Computed values

At the HSE06 level, As substituting for Bi (8-fold site) in Ba2MgBi2 [Cmc21] (1 in 12) shows a calculated largest energy gap near the Fermi level of 1.010 eV and a calculated E_gap (HOMO-LUMO) of 1.010 eV.

According to rVV10, ordered MoSe0.5Te1.5 [No. 10] has a calculated minimum vertical band gap of 0.833 eV.

At the PBEsol level, Ti6C2N [P42/mnm] shows a bulk elastic modulus of 204 GPa.

At the r2SCAN+rVV10 level, the (001) surface of Hf6MnZn5 [Immm] (13.7 Å film) shows an E_vac − EF of 4.5 eV.

At the HISS level, an Ag1 Cl3 Mg1(11-20) slab [No. 148] (film 9.7 angstroms in thickness) shows an ionisation energy of 8.5 eV.

At the rMS-RPBEl level, rhombohedral double perovskite Ba2BiSbO6 shows a V/N of 16 Å³ per atom. Measurements on Ba2BiSbO6 (R-3) find a volume of 15.66 Å³/atom (diffraction).

According to PBEsol, Y(Ir) in Ir1 Nb1 [No. 123] (1/16 substitution) (remark: doubtful) has a substitution energy E_sub of 2.5 eV.

According to PBEsol, As substituting for In in InTe [Fm-3m] (3.7% As) has a length of lattice vector a of 6.155 Å, a mean distance between the dopant and its 6 nearest neighbours of 2.959 Å and a volume change per atom of -0.101 %.